Computed values

ScIn2GaO6 in R3, under biaxial strain of +1% in the (0001) plane by GGA-PBE => cell parameter a 5.461 Å, cell parameter along the c axis 14.25 Å, theoretical density 5.960 g/cc, average nearest-neighbor distance 2.080 Å, distance from indium to the closest atom in its first coordination shell 2.138 Å, maximum first-shell bond length around indium 2.332 Å
Rb3TiF7 in P4/mbm, +1% biaxial strain in the (001) plane by GGA-PBE => cell parameter a 8.380 Å, cell parameter along the c axis 5.995 Å, theoretical density 3.449 g/cc, average nearest-neighbor distance 2.264 Å, distance from rubidium to the closest atom in its first coordination shell 2.833 Å, maximum first-shell bond length around rubidium 3.150 Å; vs expt.: unstrained Rb3TiF7 (P4/mbm): a = 8.202, c = 5.979 Å (diffraction); unstrained Rb3TiF7 (phase not stated): density 3.63 g/cm³
Pt3SSe5 in R3, under biaxial strain of +3% in the (0001) plane by PBE+D3(BJ) => cell parameter a 6.668 Å, cell parameter along the c axis 13.87 Å, theoretical density 9.439 g/cc, average nearest-neighbor distance 2.504 Å, distance from platinum to the closest atom in its first coordination shell 2.453 Å, maximum first-shell bond length around platinum 2.553 Å
SrSc2HfO6 in Imm2, at p = 4 GPa by GGA-PBEsol => cell parameter a 5.695 Å, b lattice parameter 7.843 Å, cell parameter along the c axis 5.451 Å, theoretical density 6.166 g/cc, average nearest-neighbor distance 2.050 Å, distance from scandium to the closest atom in its first coordination shell 1.982 Å
Ni2AsSb in P-6m2 by GGA-PBEsol => cell parameter a 3.762 Å, cell parameter along the c axis 5.024 Å, theoretical density 8.468 g/cc, average nearest-neighbor distance 2.455 Å, distance from nickel to the closest atom in its first coordination shell 2.401 Å, maximum first-shell bond length around nickel 2.623 Å
TiNbRu4Al2 in R-3m, under biaxial strain of +1% in the (0001) plane by r²SCAN => cell parameter a 4.359 Å, cell parameter along the c axis 20.97 Å, theoretical density 8.649 g/cc, average nearest-neighbor distance 2.603 Å, distance from niobium to the closest atom in its first coordination shell 2.625 Å, maximum first-shell bond length around niobium 2.665 Å
Zn2V2Ta2O9 in P-3c1 by PBE+U => cell parameter a 5.284 Å, cell parameter along the c axis 14.49 Å
Ba2SbNbTe6 in P-3m1, at p = 2 GPa by GGA-PBEsol => cell parameter a 7.451 Å, cell parameter along the c axis 6.556 Å, theoretical density 6.611 g/cc, average nearest-neighbor distance 3.002 Å, distance from tellurium to the closest atom in its first coordination shell 2.806 Å, maximum first-shell bond length around tellurium 2.909 Å
In6AlP5As2 in R3m, under biaxial strain of +1.5% in the (0001) plane by GGA-PBEsol => cell parameter a 4.214 Å, cell parameter along the c axis 70.72 Å, theoretical density 4.674 g/cc, average nearest-neighbor distance 2.536 Å, distance from indium to the closest atom in its first coordination shell 2.542 Å, maximum first-shell bond length around indium 2.630 Å
V3FeO4F4 in Ama2 by PBE+U => cell parameter a 12.43 Å, b lattice parameter 6.687 Å, cell parameter along the c axis 6.692 Å
Ca2N in R-3m by GGA-PBE => cell parameter a 3.604 Å, cell parameter along the c axis 19.25 Å, theoretical density 2.167 g/cc, average nearest-neighbor distance 2.429 Å; vs expt.: a = 3.624, c = 19.1 Å (powder diffraction)
Ta10Ge3Si3 in Fmm2, +3% uniaxial deformation along [001] by GGA-PBE => cell parameter a 5.139 Å, b lattice parameter 14.11 Å, cell parameter along the c axis 14.72 Å, theoretical density 13.14 g/cc, average nearest-neighbor distance 2.643 Å, distance from tantalum to the closest atom in its first coordination shell 2.566 Å
hexagonal YFeO3 in P6_3/mmc, under biaxial strain of +3% in the (0001) plane by r²SCAN (remark: not the ground state) => cell parameter a 3.651 Å, cell parameter along the c axis 11.20 Å, theoretical density 4.952 g/cc, average nearest-neighbor distance 2.012 Å, distance from yttrium to the closest atom in its first coordination shell 2.298 Å, maximum first-shell bond length around yttrium 2.298 Å; vs expt.: unstrained YFeO3 (P63/mmc): a = 3.51, c = 11.759 Å (Rietveld refinement of powder diffraction); unstrained YFeO3 (perovskite, Pnma): density 5.667 g/cm³ (from unit-cell volume)
LaRe3Si2 in P6/mmm, +2% biaxial strain in the (0001) plane by GGA-PBEsol => cell parameter a 5.545 Å, cell parameter along the c axis 3.933 Å, theoretical density 11.95 g/cc, average nearest-neighbor distance 2.646 Å, distance from silicon to the closest atom in its first coordination shell 2.535 Å, maximum first-shell bond length around silicon 2.535 Å
WSiC2 in P3m1, under biaxial strain of +0.75% in the (0001) plane by GGA-PBEsol => cell parameter a 3.112 Å, cell parameter along the c axis 22.08 Å, theoretical density 8.463 g/cc, average nearest-neighbor distance 1.935 Å, distance from tungsten to the closest atom in its first coordination shell 1.967 Å, maximum first-shell bond length around tungsten 2.109 Å
Y2Ni2BiSb in R3m, under biaxial strain of -1.5% in the (0001) plane by GGA-PBEsol => cell parameter a 4.408 Å, cell parameter along the c axis 22.20 Å, theoretical density 8.346 g/cc, average nearest-neighbor distance 2.703 Å, distance from yttrium to the closest atom in its first coordination shell 2.687 Å, maximum first-shell bond length around yttrium 3.155 Å
cubic HgF2, at p = 5 GPa by GGA-PBEsol => cell parameter a 5.468 Å, theoretical density 9.692 g/cc, average nearest-neighbor distance 2.368 Å, distance from fluorine to the closest atom in its first coordination shell 2.368 Å, maximum first-shell bond length around fluorine 2.368 Å, relative change in volume ΔV/V_0 -4.270 %; vs expt.: HgF2 (fluorite type (C1), Fm-3m) at ambient pressure: a = 5.55 Å
HfTi4C2N3 in Imm2, under biaxial strain of +2% in the (001) plane by GGA-PBE => cell parameter a 3.149 Å, b lattice parameter 4.427 Å, cell parameter along the c axis 15.25 Å, theoretical density 6.810 g/cc, average nearest-neighbor distance 2.164 Å, distance from titanium to the closest atom in its first coordination shell 2.123 Å
Ta3Nb3CN5 in Cm, under biaxial strain of +0.8% in the (001) plane by GGA-PBEsol => cell parameter a 12.23 Å, b lattice parameter 2.998 Å, cell parameter along the c axis 7.503 Å, theoretical density 11.77 g/cc, average nearest-neighbor distance 2.187 Å, distance from nitrogen to the closest atom in its first coordination shell 2.172 Å
NiPt in P-6m2, +3.6% uniaxial deformation along [0001] by GGA-PBEsol => cell parameter a 2.656 Å, cell parameter along the c axis 4.336 Å, theoretical density 15.91 g/cc, average nearest-neighbor distance 2.655 Å, distance from platinum to the closest atom in its first coordination shell 2.655 Å, maximum first-shell bond length around platinum 2.656 Å
SnNbMoSe6 in P3m1 by rev-vdW-DF2 => cell parameter a 3.574 Å, cell parameter along the c axis 18.37 Å, theoretical density 6.384 g/cc, average nearest-neighbor distance 2.631 Å
SnSiO4 in P2, +0.75% uniaxial deformation along [010] by GGA-PBEsol => cell parameter a 5.748 Å, b lattice parameter 5.022 Å, cell parameter along the c axis 9.307 Å, theoretical density 3.910 g/cc, average nearest-neighbor distance 1.716 Å, distance from tin to the closest atom in its first coordination shell 1.929 Å
WMo3C4 in P6_3/mmc, under biaxial strain of -2.4% in the (0001) plane by r²SCAN => cell parameter a 5.693 Å, cell parameter along the c axis 5.779 Å, theoretical density 10.64 g/cc, average nearest-neighbor distance 2.186 Å, distance from tungsten to the closest atom in its first coordination shell 2.183 Å, maximum first-shell bond length around tungsten 2.183 Å
BiSb3Se2Te4 in Imm2 by r²SCAN => cell parameter a 4.243 Å, b lattice parameter 6.393 Å, cell parameter along the c axis 22.61 Å, theoretical density 6.728 g/cc, average nearest-neighbor distance 3.003 Å, distance from selenium to the closest atom in its first coordination shell 2.981 Å
InGa4AlP6 in R3, +1% biaxial strain in the (0001) plane by GGA-PBEsol => cell parameter a 6.800 Å, cell parameter along the c axis 19.14 Å, theoretical density 3.942 g/cc, average nearest-neighbor distance 2.380 Å, distance from gallium to the closest atom in its first coordination shell 2.354 Å, maximum first-shell bond length around gallium 2.406 Å
Sb6Se2Te7 in C2/m by r²SCAN+D3(BJ) => cell parameter a 7.305 Å, b lattice parameter 12.68 Å, cell parameter along the c axis 10.48 Å, theoretical density 6.249 g/cc, average nearest-neighbor distance 2.918 Å, cell angle beta (conventional cell) 102.7 degrees
Sr2HfZrO6 in P4/mmm, at p = 8 GPa by GGA-PBEsol => cell parameter a 4.056 Å, cell parameter along the c axis 8.114 Å, theoretical density 6.729 g/cc, average nearest-neighbor distance 2.191 Å, distance from zirconium to the closest atom in its first coordination shell 2.028 Å, maximum first-shell bond length around zirconium 2.040 Å
TiAl3O6 in R3, under biaxial strain of +0.75% in the (0001) plane by GGA-PBEsol => cell parameter a 4.924 Å, cell parameter along the c axis 13.19 Å, theoretical density 4.044 g/cc, average nearest-neighbor distance 1.894 Å, distance from oxygen to the closest atom in its first coordination shell 1.870 Å, maximum first-shell bond length around oxygen 2.113 Å
Ga5N2As3 in Imm2, at 12 GPa by r²SCAN => cell parameter a 3.535 Å, b lattice parameter 18.39 Å, cell parameter along the c axis 4.867 Å, theoretical density 6.310 g/cc, average nearest-neighbor distance 2.094 Å, distance from nitrogen to the closest atom in its first coordination shell 1.941 Å
CSnO4 in P-3m1, at 2 GPa by GGA-PBE => cell parameter a 5.037 Å, cell parameter along the c axis 9.682 Å, theoretical density 3.040 g/cc, average nearest-neighbor distance 1.596 Å, average C-site bond length (4 nearest neighbors) 1.469 Å
fcc Ir in Fm-3m by GGA-PBEsol => cell parameter a 3.829 Å, theoretical density 22.73 g/cc, average nearest-neighbor distance 2.708 Å, shortest Ir nearest-neighbor distance 2.708 Å; vs expt.: a = 3.84 Å, density 22.56 g/cm³ (fcc, 293.15 K)
Bi4NiGa7O18 in P2 by PBE+U => cell parameter a 7.965 Å, b lattice parameter 5.976 Å, cell parameter along the c axis 8.507 Å, cell angle beta (conventional cell) 90.70 degrees